First-principles data

Compound & Symmetry & Case & Functional & Remark & ω$_{max}$(Γ) [cm-1] & measured \\
\hline
LiF & Fm-3m, cubic & +1% uniaxial strain along [001] & DFT-PBEsol & without LO-TO splitting & 311 & unstrained LiF (Fm-3m): highest zone-centre phonon 305.2 cm⁻¹ \\
AuCu3-type LaTl$_3$ & - & - & PET-OMAD-S (machine-learned potential) & without LO-TO splitting & 108 & - \\